DFT results

Calculations on Na3MnCPO7 [No. 11] (under uniaxial strain of +2% in the [001] direction) with MACE-MPA-0 (machine-learned potential) yield a V/N of 12.6 Å3/atom. Experimentally, unstrained Na3MnCPO7 (P21/m) has a volume of 12.04 Å³/atom (diffraction). Calculations on Zr2NbCN2 [Imm2] with GGA-PBEsol yield a lattice parameter a of 3.203 angstrom, a lattice constant b of 4.527 angstrom, a lattice constant c of 9.612 angstrom, a mass density of 7.513 g/cm3 and a ⟨dNN⟩ of 2.236 angstrom.